Simulation summary

| Crystal | Space group | Theory | Average volume per atom [Å^3/atom] | experimental value |
|---|---|---|---|---|
| Na2SiO3 | Cmc2_1 | r²SCAN+D4 | 12.6 | volume 12.58 Å³/atom (diffraction) |
| zinc-blende BP | F-43m | r²SCAN+rVV10 | 11.6 | volume 11.77 Å³/atom (diffraction) |